Computed values

| compound | symmetry | case | theory | remark | result | experiment |
|---|---|---|---|---|---|---|
| FeNbO4 | P21212 | (111) surface | r²SCAN+U | - | surface energy 1.05 J m⁻² | - |
| MgAl2TiN4 | Pc | - | r2SCAN | - | atomic volume 11.3 A^3/atom | - |
| triclinic Lu<sub>4</sub>S<sub>11</sub>Sc<sub>9</sub>Si<sub>2</sub> | #2 | - | r2SCAN | - | D<sub>calc</sub> 5.15 g/cm³; energy relative to competing phases 15 meV per atom; crystal binding energy relative to isolated atoms 5.60 eV/atom; DOS at the Fermi level 0.42 per eV per atom | - |
| hexagonal H<sub>3</sub>SeZr<sub>2</sub> | #194 | - | r2SCAN | - | D<sub>calc</sub> 6.44 g/cm³; energy relative to competing phases 205 meV per atom; crystal binding energy relative to isolated atoms 4.17 eV/atom; DOS at the Fermi level 0.63 per eV per atom | - |
| hexagonal B<sub>4</sub>DyTa | #191 | (11-24)-oriented surface | r2SCAN | - | surface energy 2.66 J m⁻² | - |
| hexagonal Cs<sub>2</sub>GaP | #189 | - | r2SCAN | - | D<sub>calc</sub> 3.58 g/cm³; energy relative to competing phases 196 meV per atom; crystal binding energy relative to isolated atoms 2.18 eV/atom; DOS at the Fermi level 0.44 per eV per atom | - |
| orthorhombic P<sub>2</sub>Ru<sub>2</sub>Th | #62 | - | r2SCAN | - | B<sub>0</sub> 198 GPa | - |
| trigonal Ag<sub>2</sub>B<sub>8</sub>Hf<sub>4</sub>Sc | #156 | - | phonons alone in r²SCAN, at 300 K | - | r2SCAN electron mean free path at 300 K 12.1 nm | - |
| rhombohedral B<sub>6</sub>P | #166 | - | r2SCAN | - | enthalpy of formation -0.33 eV/atom | formation enthalpy -129.7 kJ/mol (298 K, from white phosphorus; uncertainty up to 25 kcal/mol; assumed Debye temperature used, vapour equilibrium) |
| monoclinic NiO<sub>2</sub> | #12 | - | r2SCAN | - | enthalpy of formation -0.85 eV/atom | - |
| Hf3Ni3Sb4 | I-43d | - | HSE06 | - | calculated bandgap 0.77 eV | - |
| ramsdellite TiO2 | Pnma | - | HSE06 | - | calculated minimum direct energy gap 4.28 eV; D<sub>calc</sub> 3.89 g/cm³; energy relative to competing phases 62 meV per atom | density 3.87 g/cm³ (TiO2-R (ramsdellite)); TiO2 (anatase, I41/amd): smallest direct gap 3.98 eV (experiment quoted from earlier work) |
| hexagonal BeCaSi | #194 | - | phonons alone in r²SCAN, at 300 K | - | r2SCAN electron mean free path at 300 K 9.4 nm | - |
| trigonal Mo<sub>2</sub>Ti | #164 | - | r²SCAN+rVV10 | - | D<sub>calc</sub> 8.51 g/cm³; energy relative to competing phases 29 meV per atom; crystal binding energy relative to isolated atoms 5.76 eV/atom; DOS at the Fermi level 1.04 per eV per atom | - |
| orthorhombic O<sub>13</sub>Sc<sub>6</sub>Ti<sub>2</sub> | #38 | - | LDA | - | enthalpy of formation -3.75 eV/atom | - |
| Hf3ZrC4 | Cmmm | - | r2SCAN | - | atomic volume 12.6 A^3/atom | - |
| cubic MgRhSm<sub>4</sub> | #216 | - | r2SCAN | - | enthalpy of formation -0.40 eV/atom | - |
| orthorhombic As<sub>2</sub>Lu<sub>3</sub>Se | #71 | - | r²SCAN+rVV10, from the Fermi surface | - | average Drude plasma frequency 4.51 eV | - |
| ScAlF6 | R-3 | temperature: 300 | r2SCAN | - | lattice thermal conductivity along [001] at 300 K obtained by solving the BTE with r2SCAN force constants 6.72 W m⁻¹ K⁻¹ | - |
| trigonal AlI<sub>3</sub>La<sub>2</sub> | #164 | - | r2SCAN | the magnetic order is undecided | highest magnetic moment on any atom 0.37 Bohr magnetons; J<sub>s</sub> 0.06 T; abs(P(E<sub>F</sub>)) 11 %; magnetic energy difference ΔE = E<sub>other</sub> − E<sub>FM</sub> (lowest-energy other order) 1 meV per magnetic atom | - |
| cubic ordered Sr<sub>0.75</sub>Ca<sub>0.25</sub>O | #221 | - | r2SCAN | - | ε<sub>inf</sub> 3.53; lowest zone-centre optical mode frequency 87 cm^-1; ω<sub>max</sub>(Γ) with LO–TO splitting 495 cm^-1; mean polar phonon frequency 96 cm^-1 | - |
| MoBO3 | R-3c | start: r²SCAN | spin-polarised G0W0@r²SCAN (with r²SCAN+U's spin-orbit coupling added) | - | r2SCAN+G0W0 band gap with SOC 3.20 eV; energy separation between spin-up and spin-down conduction band minima from single-shot GW on r2SCAN with SOC 0.00 eV; r2SCAN+G0W0+SOC separation between the conduction band edge and the lowest unoccupied d state 0.00 eV | - |
| tetragonal CaLiO | #131 | - | r2SCAN | - | B<sub>0</sub> 60 GPa | - |
| trigonal ordered Mg<sub>3</sub>As<sub>1.5</sub>P<sub>0.5</sub> | #164 | - | r²SCAN+rVV10 | - | atomic volume 20.6 A^3/atom | - |